Calculated properties

Crystal; Symmetry; Method; Remark; Result; measured
CuSe₃Br; Pmna, #53; r²SCANh; -; "elastic constant C33 50.2 GPa; elastic constant C44 14.5 GPa; elastic constant C66 6.8 GPa"; -
scheelite-type PWO; I4₁/a, #88; rVV10; -; formation energy -2.12 eV per atom; formation enthalpy = -1122 kJ/mol, or -1.938 eV/atom (298 K)
RuIn3; P42/mnm; DFT (PBEsol); -; volume 22.0 Å³ per atom; -
Ca₂N (dicalcium nitride); R3̄m, #166; r²SCANh; -; formation energy -0.87 eV per atom; -
delafossite AgInO2; R-3m; BLYP; -; calculated band gap 0.19 eV; band gap = 1.9 eV (α, delafossite)
W; Im-3m; r2SCAN meta-GGA; -; "longitudinal speed of sound 5.31 km/s; Debye temperature 385 K"; longitudinal speed of sound = 5.22 km/s (ultrasonic), Debye temperature = 400 K (compiled low-temperature limit)
CsCl-type CsI; Pm-3m; r2SCAN meta-GGA; without LO-TO splitting; highest zone-center phonon 57 cm⁻¹; highest zone-centre phonon = 63.7 cm⁻¹ (give or take 1.7)
BaMnF₄ (barium manganese fluoride); Cmc2₁, #36; r²SCAN+D3; -; "elastic constant C33 67.9 GPa; elastic constant C44 20.8 GPa; elastic constant C66 24.2 GPa"; -